Compound, Space group, Case, Method, Remark, Result, lab value
InAl₃P₃As, Pmm2, -, r2SCAN meta-GGA, -, bulk modulus 81 GPa, -
Y₂PdGe, Amm2, -, r2SCAN meta-GGA, -, formation enthalpy -0.99 eV atom⁻¹, -
GaGeO₃, P3̄1m, uniaxial strain ε = -1.2% along [112̄0], DFT-LDA, -, cell volume per atom 12.1 A^3/atom, -
InVO₂, R3̄m, -, DFT (PBEsol), -, electronic density of states near the Fermi level (within about 0.2 eV) 0.811 states/eV per atom; ⟨v_F⟩ 2.060 10⁵ m/s; DOS spin polarization near E_F 83.15 %; highest spin moment of any atom 1.354 μ_B, -
Mo₂AlC, R3̄m, -, HSE06 hybrid DFT, -, cell volume per atom 13.1 A^3/atom, -
NaAu₃ZrSe₄, P4̄3m, -, mBJ, -, calculated minimum direct band gap 1.061 eV, -
Zr₆Al₂P, P6̄2m, -, r2SCAN+D3(BJ), -, cell volume per atom 20.2 A^3/atom, -
ferruccite (NaBF4), Cmcm, at 1.5 GPa, r2SCAN-L, -, cell volume per atom 11.0 A^3/atom, NaBF4 (Cmcm) at ambient pressure: volume 12.11 Å³/atom (diffraction)
Sc₂SnSe₂S₂, Cm, -, LDA (VWN), doubtful: it includes the strain energy of another functional's geometry, energy relative to the composition-weighted average of Sc₂SnSe₄ and Sc₂SnS₄ in their C2/m forms 0.499 meV per atom, -
InBiO₄, P2/c, -, M11, doubtful, calculated minimum direct band gap 6.393 eV, -
CdZnTe₂, Pmm2, -, r2SCAN+rVV10, -, formation enthalpy -0.51 eV atom⁻¹, -
LuAlBr₅Cl, P1, -, HSE06+BSE, doubtful, lowest direct exciton binding energy 0.996 eV; lowest optically allowed excitonic transition energy 4.056 eV; refractive index n at 589 nm with electron-hole interaction 2.030, -
BaGa₂Po₄, I422, -, DFT (PBEsol), -, electronic density of states near the Fermi level (within about 0.4 eV) 0.101 states/eV per atom; highest Γ-point phonon frequency of the simulation cell 195.7 1/cm, -
CdSc₂S₄, P4̄2m, -, r2SCAN meta-GGA, -, calculated minimum direct band gap 2.818 eV, "CdSc2S4 (spinel, Fd-3m): band gap 2.3 eV"
CaSiO₃, P2₁2₁2₁, -, DFT-LDA, doubtful: it includes the strain energy of another functional's geometry, formation enthalpy -3.32 eV atom⁻¹, "CaSiO3 (wollastonite, P-1): formation enthalpy -1630 kJ/mol, or -3.379 eV/atom (298 K, derived from reaction equilibria, phase equilibrium experiments)"
CClF₃, Cmc2₁, pressure: 2 GPa, MVS, -, calculated minimum direct band gap 7.903 eV, -
Zr₂SnS₃Se₃, P3m1, -, rVV10, -, formation enthalpy -1.11 eV atom⁻¹, -
ScTa2Zn6, P6/mmm, -, DFT (PBEsol), -, cell volume per atom 15.3 A^3/atom, -
Rh2Cu3, I4/mmm, at 4 GPa, TASK, -, calculated energy band gap 0.00 eV, -
Y₂BiO₂, I4/mmm, -, r2SCAN meta-GGA, -, cell volume per atom 20.2 A^3/atom, -
As₄Se₃O₄, Amm2, -, r2SCAN meta-GGA, -, formation enthalpy -0.35 eV atom⁻¹, -
TaNbWMo, I4/mmm, -, MACE-MPA-0 (machine-learned potential), -, bulk modulus 274 GPa, -
Ca₂HgF₆, Immm, (001) in-plane biaxial strain of +1.2%, DFT-LDA, -, cell volume per atom 13.1 A^3/atom, -
KNO₃, R3m, (101̄0) in-plane biaxial strain of +0.5%, DFT (PBEsol), -, m_e* 2.57 m_e, -
HgZn₃S₂Te₂, R3m, -, PET-OMat-S (machine-learned potential), -, softest optical mode frequency at q = 0 (negative if unstable) 20.84 1/cm, -
MgBe₃Se₄, P4̄3m, -, evGW0@PBEsol, -, calculated energy band gap 3.85 eV, -
SrLaAg₂Pb₂, P3̄m1, -, optPBE-vdW, -, electronic density of states near the Fermi level (within about 0.2 eV) 0.500 states/eV per atom, -
VRu₂Zn, Fm3̄m, pressure: 10 GPa, r2SCAN meta-GGA, -, electronic density of states near the Fermi level (within about 0.2 eV) 0.822 states/eV per atom; ⟨v_F⟩ 3.531 10⁵ m/s, -
AgSc₄AlSe₈, P4̄2m, -, r2SCAN+SOC, -, m_e* 3.17 m_e, -
Ag2AlF5, Immm, -, optPBE-vdW, doubtful, harmonic average of the effective mass of holes over crystal directions 5.023 m_e, -
FeZr2, I4/mcm, -, DFT (PBEsol), -, electronic density of states near the Fermi level (within about 0.4 eV) 1.093 states/eV per atom; highest Γ-point phonon frequency of the simulation cell 254.5 1/cm, -
Pb₂SnSTe₂, P3m1, (0001) in-plane biaxial strain of -1.6%, DFT (PBEsol), -, cell volume per atom 29.4 A^3/atom, -